{"formula": "CrMo2C2", "sg": "R-3m", "case": "with the lattice vectors of VMo2C2", "xc": "r²SCAN", "calculated energy gap [eV]": 0.00}
{"formula": "Ti6O", "sg": "P-31c", "xc": "GFN1-xTB (tight binding)", "average volume per atom [Å³ per atom]": 15.8, "experiment": "volume 15.49 Å³/atom (diffraction)"}
{"formula": "MgGd3O", "sg": "R-3m", "xc": "HSE06", "magnetic moment [μ_B/atom]": 0.00}
{"formula": "Co2Pt", "sg": "P-3m1", "case": "+2% biaxial strain in (0001), no Poisson relaxation", "xc": "PBEsol+DMFT", "largest persistent d-electron local moment in the paramagnet [μB]": 1.133, "largest instantaneous d-shell moment m_inst [μB]": 1.744, "mass enhancement m*/m": 2.717}
{"formula": "Ru3Ge", "sg": "Pm-3m", "xc": "HISS", "calculated energy gap [eV]": 0.00}
{"formula": "LuFeZn4", "sg": "F-43m", "xc": "revTPSS", "electronic DOS in a window of about ±0.2 eV centered on the Fermi energy [states/eV per atom]": 0.401, "spin polarisation of the electronic states near the Fermi level [%]": -83.72, "largest local spin magnetic moment μ_spin [μB]": 1.769}
{"formula": "WTiO4", "sg": "I41md", "case": "+2.4% biaxial strain in the (001) plane, other dimensions held", "xc": "r²SCAN", "mean in-plane stress (negative in compression) [GPa]": 12.46}
{"formula": "Rb2PdPtO4", "sg": "Amm2", "xc": "r²SCAN", "distance from oxygen to the furthest atom in its first coordination sphere [Å]": 1.971}
{"formula": "Cs2H2SSe", "sg": "P-1", "case": "at p = 1.5 GPa", "xc": "r²SCAN+D4", "calculated energy gap [eV]": 3.26}
{"formula": "FrKNaSb", "sg": "P-3m1", "xc": "PET-MAD-S 1.6+D3(BJ) (machine-learned potential)", "heat of formation [eV per atom]": -0.55}
{"formula": "GeCl3", "sg": "R-3", "xc": "HSE06+D3", "average volume per atom [Å³ per atom]": 33.0}
{"formula": "La2Au6Al", "sg": "P-3m1", "xc": "r²SCAN", "heat of formation [eV per atom]": -0.74}
{"formula": "Zr4CoRh5Sn4", "sg": "Pm", "xc": "PET-OMat-S (machine-learned potential)", "heat of formation [eV per atom]": -0.73}
{"formula": "Sc3Cu2Hg", "sg": "P4/mmm", "xc": "HSE06", "remark": "without LO-TO splitting", "ω_max(Γ) [cm^-1]": 230}
{"formula": "MgCd3S2Se2", "sg": "R3m", "case": "(0001) plane strained biaxially by +3%", "xc": "HSE06", "strain along the (0001) plane normal [%]": -2.372}
{"formula": "GeBi2S4", "sg": "I-4m2", "xc": "r²SCAN", "heat of formation [eV per atom]": -0.24}
{"formula": "C8H26B2N4", "sg": "P-1", "xc": "HSE06+D3", "calculated energy gap [eV]": 5.18}
{"formula": "ordered TiGe0.4Si0.6", "sg": "P2/m", "xc": "MACE-MPA-0 (machine-learned potential)", "average volume per atom [Å³ per atom]": 14.8}
{"formula": "Ru2CuAl3", "sg": "P4/mmm", "xc": "PBEsol", "average volume per atom [Å³ per atom]": 13.1}
{"formula": "Cd3Zn3SSe5", "sg": "Cm", "xc": "MACE-MPA-0 (machine-learned potential)", "Voigt–Reuss–Hill shear modulus [GPa]": 18.78, "VRH Young's modulus [GPa]": 49.99, "Poisson's ratio from the Hill-averaged bulk and shear moduli": 0.331, "polycrystalline longitudinal elastic wave velocity vl [km/s]": 3.830, "aggregate shear-wave velocity VS [km/s]": 1.926, "elastic Debye temperature θD [K]": 216.4}
{"formula": "Co7Ag", "sg": "Fm-3m", "case": "with the lattice vectors of Rh7Ag", "xc": "r²SCAN", "magnetic moment [μ_B/atom]": 1.75}
{"formula": "Ca2CdPBi", "sg": "Cmc2_1", "xc": "HSE06", "calculated lowest direct bandgap [eV]": 0.763, "median of the optical transition energies [eV]": 3.612}
{"formula": "La4SbTe3", "sg": "Cmmm", "xc": "HSE12s", "average volume per atom [Å³ per atom]": 34.1}
{"formula": "MgCdS2", "sg": "P3m1", "xc": "rMS-RPBEl", "heat of formation [eV per atom]": -0.99}
{"formula": "PtFe6Ni7", "sg": "P4/mmm", "case": "at 3 GPa", "xc": "r²SCAN", "relative volume change [%]": -1.427}
{"formula": "SiCl2F3I", "sg": "Cmce", "case": "at p = 2 GPa", "xc": "DSH", "calculated lowest direct bandgap [eV]": 5.320}
{"formula": "Ag3In2", "sg": "Fddd", "xc": "SevenNet-l3i5 (machine-learned potential)", "remark": "without LO-TO splitting", "ω_max(Γ) [cm^-1]": 139}
{"formula": "KNa2PO4", "sg": "I-42m", "xc": "HSE06", "calculated energy gap [eV]": 6.21}
{"formula": "rutile TiO2", "sg": "P42/mnm", "xc": "PBEsol", "Voigt–Reuss–Hill shear modulus [GPa]": 110.2, "VRH Young's modulus [GPa]": 284.6, "elastic stiffness constant C11 [GPa]": 275.3, "elastic stiffness constant C12 [GPa]": 197.8, "elastic stiffness constant C13 [GPa]": 161.0, "experiment": "shear modulus 111.5 GPa (rutile, polycrystal, 298 K), Young's modulus 282 GPa (rutile, polycrystal, 298 K), C11 266 GPa (rutile, single crystal), C12 176 GPa (rutile, single crystal, 293 K), C13 149 GPa (rutile, single crystal, 293 K)"}
{"formula": "Si", "sg": "C2/m", "xc": "GFN1-xTB (tight binding)", "remark": "without LO-TO splitting", "ω_max(Γ) [cm^-1]": 464, "experiment": "Si (Fd-3m): highest zone-centre phonon 520.9 cm⁻¹ (Raman)"}
{"formula": "CoGa2O6", "sg": "Pnnm", "xc": "PET-OMat-S (machine-learned potential)", "Voigt–Reuss–Hill shear modulus [GPa]": 48.68, "VRH Young's modulus [GPa]": 127.5, "Poisson's ratio from the Hill-averaged bulk and shear moduli": 0.309, "polycrystalline longitudinal elastic wave velocity vl [km/s]": 5.858, "aggregate shear-wave velocity VS [km/s]": 3.078, "elastic Debye temperature θD [K]": 466.9}
{"formula": "Sb2O2Se", "sg": "Immm", "case": "at p = 0.5 GPa", "xc": "PBEsol", "electronic DOS in a window of about ±0.2 eV centered on the Fermi energy [states/eV per atom]": 0.082}